Calculated properties

When PdIn (Pm-3m) is calculated with MS1, the density of states within about 0.4 eV of the Fermi level is 0.323 states/eV per atom.
When NaYRuH$_6$ (F$\bar{4}$3m) (-1.6% biaxial strain parallel to (111)) is calculated with DFT-PBEsol, the calculated smallest direct gap is 2.524 eV.
We ran mBEEF on TiSnS$_4$ (I$\bar{4}$) and found that its volume is 28.6 Å³ per atom.
We ran hybrid DFT (HSE06) on AuHg$_2$BSe$_4$ (I$\bar{4}$) and found that its calculated smallest direct gap is 0.161 eV.
We ran DFT-PBEsol on Al$_4$PAsSb$_2$ (I$\bar{4}$) (remark: without LO-TO splitting) and found that its highest zone-center phonon is 398 cm⁻¹.
We ran r²SCAN+D3(BJ)-ATM on BiSbNb$_2$O$_8$ (P$\bar{1}$) (remark: doubtful: it includes the strain energy of another functional's geometry) and found that its formation energy is -2.30 eV per atom.
When Na4Cl3Br (Pm-3m) is calculated with DFT-PBEsol, the formation energy is -1.80 eV per atom.
When Rb2LiScCl6 (Fm-3m) is calculated with DFT (r2SCAN), the volume is 25.6 Å³ per atom.
When TaNb$_3$Se$_2$ (P4mm) is calculated with r²SCAN+D3(BJ), the formation energy is -0.62 eV per atom.
We ran DFT (LDA) on Cs$_2$HgPbSe$_4$ (I$\bar{4}$) and found that its formation energy is -0.63 eV per atom.
We ran PBEsol+D3(BJ) on MgCd$_3$S$_4$ (P3m1) and found that its volume is 23.8 Å³ per atom.
When ScNi$_4$Au (F$\bar{4}$3m) is calculated with rVV10, the volume is 13.3 Å³ per atom.
We ran DFT (LDA) on LuAl$_2$N$_3$ (Imm2) and found that its electron effective mass is 0.47 electron masses.
We ran DFT-PBEsol on YTi2Mn3 (P4/mmm) and found that its density of states within about 0.2 eV of the Fermi level is 0.947 states/eV per atom, its spin polarisation near the Fermi level is -59.09 %, its shear modulus (Hill average) is 52.21 GPa, its Young's modulus (Hill average) is 136.8 GPa, its elastic constant C11 is 221.4 GPa and its elastic constant C12 is 56.01 GPa.
When BaAgAsO$_4$ (Cmcm) is calculated with hybrid DFT (HSE06), the calculated band gap is 3.23 eV.
When CaPtTe (I4$_1$md) is calculated with PET-OMat-S (machine-learned potential), the shear modulus (Hill average) is 13.55 GPa, the Young's modulus (Hill average) is 37.93 GPa, the elastic constant C11 is 84.62 GPa, the elastic constant C12 is 40.89 GPa, the elastic constant C13 is 54.04 GPa and the elastic constant C33 is 116.3 GPa.
We ran PET-OMat-S (machine-learned potential) on Lu2ZrRh (P4/mmm) (on the lattice of Hf2ZrRh) and found that its lowest optical phonon at the zone centre (negative if imaginary) is 80.46 cm⁻¹.
When Sr2La2Ag2SeS5 (Cm) is calculated with hybrid DFT (HSE06), the calculated band gap is 2.02 eV.
We ran HISS on CuNiGe$_3$O$_8$ (Cm) (-2.25% biaxial strain parallel to (100)) and found that its largest spin moment on one atom is 1.755 μB, its energy relative to the unstrained cell is 16.26 meV/atom and its mean in-plane stress, positive in tension is -11.74 GPa.
We ran r²SCAN+D3(BJ) on BaZnOTe (P6$_3$mc) and found that its lowest optical phonon at the zone centre (negative if imaginary) is 41.57 cm⁻¹, its mean electronic relative permittivity is 5.525, its long-wavelength refractive index (mean over directions) is 2.350 and its birefringence (extraordinary less ordinary index) is -0.309.
We ran DFT (LDA) on Zr$_8$LiPdAg$_2$ (I4/mmm) (+1.5% shear deformation between [100] and [001]) and found that its density of states within about 0.4 eV of the Fermi level is 0.787 states/eV per atom.
When BeZnSe$_2$ (I$\bar{4}$2d) (fixed BeCdSe$_2$ cell) is calculated with mBJ, the calculated band gap is 3.13 eV.
When BaSrCa2Sb2O (I4mm) (-3.6% biaxial strain in the (001) plane, other dimensions held) is calculated with DFT-PBEsol, the lowest optical phonon at the zone centre (negative if imaginary) is 64.90 cm⁻¹.
We ran M11 on BaCaTe$_2$ (P4/mmm) and found that its calculated band gap is 6.65 eV.
When MgZnO$_2$ (R3m) (+1.2% biaxial strain parallel to (10$\bar{1}$0)) is calculated with PBEsol on HSE06 bands + SOC, the electron mobility at 300 K (mean over directions) is 237.5 cm²/(V s), the electron mobility at 300 K (in the strained plane, on average) is 242.6 cm²/(V s) and the electron mobility at 300 K (normal to the strained plane) is 227.3 cm²/(V s).
We ran HLE17 on InCoF$_6$ (R$\bar{3}$) and found that its largest spin moment on one atom is 3.130 μB.
We ran WC on 3R-silver indium oxide and found that its calculated band gap is 0.26 eV. Experiment gives AgInO2 (R-3m) a band gap of 2.05 eV (3-layer polytype, powder, diffuse reflectance).
When Sb$_2$Te$_2$SeS (P$\bar{1}$) is calculated with DFT (r2SCAN) (remark: doubtful: this method may have relaxed the cell to another structure than the given one), the electron effective mass is 0.31 electron masses.
We ran DFT-PBEsol on Ga$_7$PBi$_6$ (I$\bar{4}$m2) and found that its lowest optical phonon at the zone centre (negative if imaginary) is 24.91 cm⁻¹.
When Sc$_3$GaO$_6$ (R$\bar{3}$) is calculated with DFT-PBEsol, the volume is 11.3 Å³ per atom.
We ran HSE12s+SOC on Ge3Si4C7 (R3m) and found that its calculated band gap is 2.66 eV.
We ran DFT-PBEsol on MgGa$_2$SnO$_6$ (R3) and found that its elastic Debye temperature is 567.2 K.